DFT results

At the GGA-PBEsol level, a (110)-oriented HfSiO4 surface (space group F-43m) (slab thickness = 5.8 Å) shows a calculated lowest direct band-gap energy E_dir of 0.953 eV.

At the LDA level, a (11-20)-oriented In2ScAlAs4 surface (space group P3m1) (slab thickness = 6.3 Å) shows a calculated lowest direct band-gap energy E_dir of 0.918 eV.

At the PBE+D3(BJ) level, a (11-20)-oriented GaAlO3 surface (space group R3c) (slab thickness = 9.8 Å) shows a calculated lowest direct band-gap energy E_dir of 2.265 eV. When GaAlO3 (alloy, R-3c) is measured, the band gap is 6.45 eV (film, XPS energy-loss onset).

At the PBE+D3 level, a (0001)-oriented InGaO3 surface (space group R-3) (slab thickness = 14.1 Å) shows a calculated lowest direct band-gap energy E_dir of 1.778 eV. When bulk InGaO3 (β-Ga2O3 type, C2/m) is measured, the band gap is 3.3 eV (approximate).

At the B3LYP level, a (11-20)-oriented wurtzite InN surface (space group P6_3mc) (slab thickness = 5.4 Å) shows a calculated lowest direct band-gap energy E_dir of 1.496 eV. When bulk InN (wurtzite, P63mc) is measured, the band gap is 0.7 eV (298 K, approximate).

According to WC, a (11-20)-oriented KCaCO3F surface (space group P-6m2) (slab thickness = 5.2 Å) has a calculated lowest direct band-gap energy E_dir of 4.389 eV.

According to HSE06@PBE, a (110)-oriented CsKO surface (space group F-43m) (slab thickness = 11.7 Å) has a calculated lowest direct band-gap energy E_dir of 2.327 eV.

At the LDA level, a thin (111)-oriented layer of Li2Te (film thickness ~11 Å) shows a calculated lowest direct band-gap energy E_dir of 2.990 eV.

According to r²SCAN, WMoSe4 (space group Pmma) has a calculated lowest direct band-gap energy E_dir of 1.209 eV. When WMoSe4 (alloy, P63/mmc) is measured, the smallest direct gap is 1.6 eV (80 K, reflectance).

At the LDA (VWN) level, a 2D sheet of SnGeS4 (space group P2/m) (3 monolayers) shows a calculated lowest direct band-gap energy E_dir of 0.932 eV.

At the LDA level, a (001)-oriented diamond-cubic Ge surface (slab thickness 10.0 Å, H-passivated) shows a calculated lowest direct band-gap energy E_dir of 1.322 eV.

At the GGA-PBE level, a (110)-oriented TiPtSi surface (space group F-43m) (slab thickness = 8.3 Å) (remark: doubtful: the gap is so narrow that the bands may be crossed or inverted) shows a calculated lowest direct band-gap energy E_dir of 0.117 eV.

At the PBE+D3(BJ) level, MgZnCl4 (space group C2/m) shows a calculated lowest direct band-gap energy E_dir of 4.533 eV.

At the r²SCAN level, zuktamrurite (FeP2) shows a calculated lowest direct band-gap energy E_dir of 0.886 eV.

According to HSE06, a (10-10)-oriented wurtzite AlAs surface (slab thickness = 6.9 Å) has a calculated lowest direct band-gap energy E_dir of 2.522 eV. Experimentally, bulk AlAs (F-43m) has a smallest direct gap of 3.0 eV (approximate).

At the LAK level, a (001) film of SrTe (about 13 Å thick, with Ca for the outermost Sr) shows a calculated lowest direct band-gap energy E_dir of 2.387 eV.